First-principles data

At the HSE06 hybrid DFT level, In₂Al₃As₅ [I4̄m2, no. 119] (pressurized to 1 GPa) shows a volume change of -1.410 %.
According to r2SCAN meta-GGA, lutetium pyrogermanate [C2/m, no. 12] has a formation energy from the elements of -2.8 eV atom⁻¹.
According to HSE06 hybrid DFT, RhCu₄Al₃ [P3m1, no. 156] has a calculated E_g of 0.0 eV.
At the DFT (PBEsol) level, In₄AlP₃Sb₂ [Imm2, no. 44] (pressurized to 4 GPa) shows an atomic volume of 26 A^3/atom.
According to HISS, L12 Ag₃In (-1% strain applied along the [111] axis) (remark: doubtful: the k-mesh, or the interpolation on it, may be too coarse) has an atomic volume of 18 A^3/atom. As measured, unstrained Ag3In (Pm-3m) has a volume of 17.79 Å³/atom (diffraction).
At the HSE06 hybrid DFT level, SrCuGe [I4₁md, no. 109] shows a frequency of the lowest Γ-point optical mode (negative values denote imaginary frequencies) of 86.87 cm-1.
At the PET-OMat-S (machine-learned potential) level, CsAlH₂ [Cmcm, no. 63] shows an atomic volume of 24 A^3/atom.
At the DFT (PBEsol) level, CaCo₂O₆ [P3̄1m, no. 162] (remark: without LO-TO splitting) shows a highest phonon wavenumber at q = 0 (without LO–TO splitting) of 672 cm-1.
At the DFT (PBEsol) level, KScSe₂ [P3̄m1, no. 164] shows a static ε_r of 15.
At the N12 level, BaTiIrIn [F4̄3m, no. 216] (remark: doubtful: the cell is unstable against strain in DFT) shows an elastic stiffness coefficient c11 of 109.5 GPa, an elastic stiffness coefficient c12 of 80.06 GPa and an elastic stiffness coefficient c44 of -155.7 GPa.
According to DFT (PBEsol), CdHgS₂ [I4̄2d, no. 122] (+1% (100) biaxial strain) has a strain energy of 0.697 meV per atom and a mean biaxial stress (tension positive) of 0.444 GPa.
According to r2SCAN meta-GGA, Ti₃P [Pm3̄n, no. 223] has a density of 4.915 g cm⁻³, a ⟨d_NN⟩ of 2.525 Å, a lattice parameter a of 4.904 Å and an avg. NN distance at the Ti site (14 neighbors) of 2.850 Å. Experiment gives Ti3P (P42/n) a density of 4.624 g/cm³ (X-ray).
At the DFT (PBEsol) level, delafossite YCuO₂ [R3̄m, no. 166] (sheared by +1.5% between the [112̄0] and [11̄00] axes) shows a strain energy of 0.649 meV per atom and a shearing stress of 0.907 GPa.
At the r2SCAN meta-GGA level, SrTa₂S₆ [P3̄1m, no. 162] (remark: doubtful) shows an effective mass of electrons of 1.24 m₀.
According to DFT (PBEsol), BaIrCl₆ [R3̄m, no. 166] has a mean density of states in a window of roughly ±0.2 eV centred on E_F of 0.758 states/eV per atom, an electron spin polarization in an energy window around E_F of -30.25 %, a Voigt–Reuss–Hill shear modulus of 11.30 GPa, a Young's modulus (Voigt–Reuss–Hill average) of 29.72 GPa, an elastic stiffness coefficient c11 of 29.38 GPa and an elastic stiffness coefficient c12 of 17.33 GPa.
At the BEEF-vdW level, LaAl [P6₃/mmc, no. 194] (cell parameters taken from SrAl) shows a calculated E_g of 0.0 eV. In experiments on unstrained LaAl (Cmcm), the band gap is 0 eV (a metal, no gap).
At the PET-OMAD-S (machine-learned potential) level, calcium trisulfide [Aea2, no. 41] (remark: without LO-TO splitting) shows a highest phonon wavenumber at q = 0 (without LO–TO splitting) of 476 cm-1.
According to DFT (PBEsol), NaIrF₆ [R3̄, no. 148] (remark: doubtful: it relaxed to a cell whose proportions differ from the given one's by over 8%) has a magnetization M of 0.2 μB/atom.
According to r2SCAN meta-GGA, TaTiN₂ [P6̄2m, no. 189] has a mean density of states in a window of roughly ±0.4 eV centred on E_F of 0.589 states/eV per atom.
At the PET-OMat-S (machine-learned potential) level, Ru₂NiAl₃ [P3̄m1, no. 164] (remark: without LO-TO splitting) shows a highest phonon wavenumber at q = 0 (without LO–TO splitting) of 345 cm-1.
At the HSE06 hybrid DFT level, Sr₄Te₃ [R3̄m, no. 166] (pressurized to 1.5 GPa) shows an atomic volume of 39 A^3/atom.
At the HSE06 hybrid DFT level, RbKCaH₄ [I4mm, no. 107] (remark: doubtful) shows a harmonic mean of the directional hole effective masses of 2.084 m₀.
At the PET-MAD-S 1.6 (machine-learned potential) level, Li₂CuBi [Cmcm, no. 63] shows a B_0 of 30 GPa.
At the rVV10 level, Pt3Pd6TlCd2 [C2/m] (remark: doubtful: it includes the strain energy of another functional's geometry) shows a formation energy from the elements of -0.2 eV atom⁻¹.